triclinic O1 S1 Y1 in P1 was studied in SevenNet-0 (machine-learned potential), where its K0 equals 75 GPa.
Within hybrid DFT (HSE06), orthorhombic As1 W1 in Pnma is found to have an atomic volume of 16 Å^3/atom.
Within DFT (PBEsol), LaAuGa6 in P4/mmm (+3% biaxial strain in the (001) plane) is found to have an atomic volume of 20 Å^3/atom.
rhombohedral C2 Ta1 V2 in R-3m was studied in PET-MAD-S 1.6 (machine-learned potential), where its formation energy from the elements equals -0.6 eV/atom.
Within DFT (r2SCAN), tetragonal ordered SnS0.2Se0.6Te0.2 in I4mm is found to have a lattice constant a of 4.289 Å, a c-axis length of 30.80 Å, a D_calc of 5.804 g/cm3, a mean nearest-neighbour distance of 2.822 Å, a minimum first-shell coordination distance d_min of Sn of 2.669 Å and a largest Sn–ligand distance in the first coordination shell of 3.663 Å.
C4H10N4S2 in P-1 (at 4 GPa) was studied in DFT (LDA), where its computed energy band gap equals 3.2 eV.
cubic cadmium sulfide in F-43m (+2% uniaxial strain along [110]) was studied in mTASK, where its me* equals 0.22 m_e. Experimentally, unstrained CdS (P63mc) has an electron mass of 0.2 m_e (0 K).
Within MS1, cubic krypton in Fm-3m (at 2 GPa) is found to have a me* of 0.43 m_e. In experiments on Kr (solid, Fm-3m) at ambient pressure, the electron mass is 0.5 m_e (from Wannier series of methyl iodide impurity, impurity absorption spectra).
tetragonal Ir2 Pd1 Ta3 in P4/mmm was studied in MACE-MPA-0 (machine-learned potential), where its elastic constant C44 equals 101.8 GPa, its Poisson's ratio (Hill) equals 0.330, its vL (polycrystal) equals 4.612 km/s, its polycrystalline transverse sound velocity equals 2.323 km/s and its θD from the mean sound velocity equals 305.9 K.
Within DFT (PBEsol), tetragonal ordered Sn0.5Si6.5Pb in P-42m is found to have a computed energy band gap of 0.0 eV.
Within mTASK, Sn5S2Se2Te in R3m (remark: doubtful) is found to have a hole effective mass (harmonic mean over directions) of 0.105 m_e.
Within HSEsol, hexagonal Ag1 Ba1 Sb1 in P-6m2 is found to have a computed energy band gap of 0.5 eV.
Within hybrid DFT (HSE06), orthorhombic Ag3 Se4 Zr1 in Fmm2 is found to have a computed energy band gap of 0.0 eV.
Within DFT (LDA), tetragonal O4 Sr2 Ta1 in I4/mmm is found to have a density of states within about 0.2 eV of the Fermi energy of 0.358 states/eV per atom.
Ag3TlGa2Se6 in C2/m was studied in BEEF-vdW, where its formation energy from the elements equals -0.2 eV/atom.
rhombohedral Al3 V1 Zr2 in R-3m (spins alternating (10-11) planes) was studied in DFT (LDA), where its density of states within about 0.4 eV of the Fermi energy equals 0.903 states/eV per atom and its largest local spin magnetic moment μ_spin equals 0.000 μ_B.
hexagonal Bi1 In2 Ni3 in P63/mmc was studied in DFT (PBEsol), where its density of states within about 0.4 eV of the Fermi energy equals 0.540 states/eV per atom and its ΔE vs. P-6m2 order equals 7.587 meV per atom.
Within DFT (r2SCAN), Cu2ZnSnS4 in Pmc21 is found to have an atomic volume of 20 Å^3/atom. Experiment gives Cu2ZnSnS4 (I-4) a volume of 20.02 Å³/atom (293 K, diffraction).
rhombohedral Bi2 S4 Sr1 in R-3m was studied in HSE06+D3(BJ), where its computed energy band gap equals 1.7 eV.
orthorhombic Ag1 Cu2 O4 in Imma (-1.5% biaxial strain in the (010) plane) was studied in DFT (PBEsol), where its computed energy band gap equals 0.0 eV.
monoclinic Ge4 Pd3 in C2/m was studied in DFT (r2SCAN), where its atomic volume equals 17 Å^3/atom.
Within hybrid DFT (HSE06), Ti2Co2SiGe in Pmc21 (Pmc21 order with 25% unlike pairs) (remark: doubtful: it includes the strain energy of another functional's geometry) is found to have a formation energy from the elements of -0.6 eV/atom.
Within AM05, Ca2BO3F in R-3c is found to have a me* of 0.61 m_e.
Mg3IrO6 in R-3 (+1% biaxial strain in the (0001) plane) was studied in DFT (LDA), where its density of states within about 0.4 eV of the Fermi energy equals 0.615 states/eV per atom.